First-principles data

| Formula | Symmetry | Case | Method | Remark | Volume [Å³/atom] | lab value |
|---|---|---|---|---|---|---|
| TiMoS$_2$Se$_2$ | P3m1 | - | GFN1-xTB (tight binding) | doubtful: it relaxed to a cell whose proportions differ from the given one's by over 8% | 18.6 | - |
| MgAl$_2$CSi | P3m1 | at 3 GPa | r2SCAN | - | 14.6 | - |
| SnSi$_2$O$_6$ | C2 | +2.4% biaxial strain in the (010) plane | MACE-MPA-0 (machine-learned potential) | - | 15.5 | - |
| HfWCN | P3m1 | +0.5% uniaxial strain along [0001] | PBEsol | - | 11.1 | - |
| Y$_2$InHf$_2$N$_5$ | R$\bar{3}$m | - | SevenNet-l3i5 (machine-learned potential) | - | 14.3 | - |
| ordered SrHf$_{0.5}$Ti$_{0.5}$O$_3$ | Fm$\bar{3}$m | +0.8% biaxial strain in the (001) plane | PBE | - | 13.4 | - |
| VTaSi$_2$ | Pmm2 | - | MACE-MPA-0 (machine-learned potential) | doubtful: it relaxed to a cell whose proportions differ from the given one's by over 8% | 14.6 | - |
| Cr$_2$O$_3$ (chromic oxide) | R$\bar{3}$c | -1% biaxial strain in the (0001) plane | rigid-ion Morse (force field) | - | 9.7 | unstrained Cr2O3 (R-3c): volume 9.64 Å³/atom (298 K, diffraction) |
| InBiS$_2$ | P$\bar{6}$m2 | - | AM05 | - | 28.4 | - |
| WCu5 | P6322 | - | r2SCAN | - | 12.4 | - |
| Hf$_2$Nb$_3$C$_2$N$_3$ | R3m | at 6 GPa | PET-OMat-S (machine-learned potential) | - | 11.3 | - |
| TaMo | Cmmm | - | CHGNet 0.3.0 (machine-learned potential) | - | 17.0 | - |
| vacancy-ordered double perovskite Cs2TeCl6 | Fm-3m | - | LDA | - | 28.7 | volume 31.69 Å³/atom (diffraction) |
| ordered In$_{0.5}$Al$_{0.125}$Ga$_{0.375}$P$_{0.75}$As$_{0.25}$ | Pm | - | SevenNet-l3i5 (machine-learned potential) | - | 24.4 | - |
| SnGe2Se3 | Cm | - | PET-OMAD-S (machine-learned potential) | - | 23.6 | - |
| HfPtS$_4$ | P2/m | -1.5% biaxial strain in the (100) plane | PET-MAD-S 1.6+D3(BJ) (machine-learned potential) | - | 20.2 | - |